| Compound | Symmetry | System | Method | Mean atomic volume [Å3/atom] | lab value |
|---|---|---|---|---|---|
| orthorhombic VAsBr | Cmmm, #65 | at 4 GPa | DFT (PBEsol) | 20 | - |
| Hg6ZnSeTe6 | R3m | +1% uniaxial strain along [0001] | DFT (PBEsol) | 33 | - |
| monoclinic La₂NiSnO₆ | P2₁/c, #14 | +1% biaxial strain in the (001) plane | DFT (PBE) | 13 | - |
| orthorhombic AlB₇N₈ | Fmm2, #42 | at 0.5 GPa | GFN1-xTB (tight binding) | 10 | - |
| tetragonal MgCd₂ZnTe₄ | I4̄, #82 | -1% biaxial strain in the (001) plane | DFT (PBE) | 34 | - |
| tetragonal AlTaO₄ | P4̄m2, #115 | - | DFT (PBEsol) | 10 | AlTaO4 (C2/m): volume = 11.73 Å³/atom (diffraction) |
| monoclinic Sn₉Si₇ | Cm, #8 | - | PET-MAD-S 1.6 (machine-learned potential) | 28 | - |
| CSi11 | Cm | - | GFN1-xTB (tight binding) | 20 | - |
| trigonal Zn₂SSe | P3m1, #156 | +1% biaxial strain in the (0001) plane | Stillinger-Weber (force field) | 22 | - |
| Ru2CoNiSi8 | P2/m | at 1.5 GPa | DFT (PBE) | 14 | - |
| Sc3AlN4 | Cmmm | -1.6% biaxial strain in the (001) plane | DFT (PBEsol) | 10 | - |
| tetragonal BaNi₂P₂ | I4/mmm, #139 | -1% biaxial strain in the (001) plane | DFT (PBEsol) | 18 | - |
| cubic Ba₂BiSbO₆ | - | +1.2% biaxial strain in the (001) plane | PET-OMat-S+D3(BJ) (machine-learned potential) | 16 | unstrained Ba2BiSbO6 (Fm-3m): volume = 15.79 Å³/atom (diffraction) |
| rhombohedral AgIn₂ | R3m, #160 | - | PET-MAD-S 1.6 (machine-learned potential) | 23 | AgIn2 (I4/mcm): volume = 22.17 Å³/atom (diffraction) |
| monoclinic PdIn₄ | C2/m, #12 | - | DFT (PBEsol) | 23 | - |
| trigonal In₂O₃ | P3̄m1, #164 | - | PET-OMat-S+D3(BJ) (machine-learned potential) | 13 | In2O3 (R-3c): volume = 12.61 Å³/atom (diffraction) |
| orthorhombic RhIrO₄ | Cmmm, #65 | +0.8% uniaxial strain along [001] | MACE-MPA-0 (machine-learned potential) | 11 | - |
| tetragonal Co₃Ni₃Sb₂ | P4mm, #99 | +0.5% uniaxial strain along [100] | DFT (PBEsol) | 12 | - |
| berthierite (FeSb2S4) | Pnma | at 8 GPa | DFT-LDA | 17 | FeSb2S4 (Pnma) at ambient pressure: volume = 21.65 Å³/atom (diffraction) |
| monoclinic Y₆AlN₇ | C2/m, #12 | - | DFT (PBE) | 14 | - |
| orthorhombic Ge₃C | Pmn2₁, #31 | - | GFN1-xTB (tight binding) | 18 | - |
| CuPt-ordered GaAlAs₂ | R3m, #160 | - | PBEsol+D3 | 23 | - |
| cubic KTaO₃ | Pm3̄m, #221 | -1.5% uniaxial strain along [110] | DFT (PBEsol) | 13 | unstrained KTaO3 (Pm-3m): volume = 12.69 Å³/atom (298 K, diffraction) |
| Mg3CdZn2O6 | Cm | +1.5% uniaxial strain along [010] | MACE-MPA-0 (machine-learned potential) | 13 | - |
| trigonal Al₈N₅P₃ | P3m1, #156 | - | PET-OMat-S (machine-learned potential) | 14 | - |
| TaGe2 | P6222 | +0.75% biaxial strain in the (0001) plane | DFT (PBEsol) | 16 | unstrained TaGe2 (P6222): volume = 15.79 Å³/atom (diffraction) |
| monoclinic BaCaMg₄Bi₄ | P2/m, #10 | - | DFT (PBEsol) | 32 | - |
| orthorhombic HfTiO₄ | Pmn2₁, #31 | - | PET-OMAD-S (machine-learned potential) | 18 | - |
| orthorhombic Mo₃ReS₈ | Imm2, #44 | -1% biaxial strain in the (001) plane | PBE+D3(BJ) | 17 | - |
| tetragonal HfZr₂TaO₈ | P4̄m2, #115 | -2% biaxial strain in the (100) plane | PET-OMAD-S (machine-learned potential) | 11 | - |
| TaMo2CN2 | Cm | +0.8% biaxial strain in the (100) plane | DFT (PBEsol) | 10 | - |
| monoclinic SmFe₃Al₉ | C2/m, #12 | - | DFT (PBE) | 15 | - |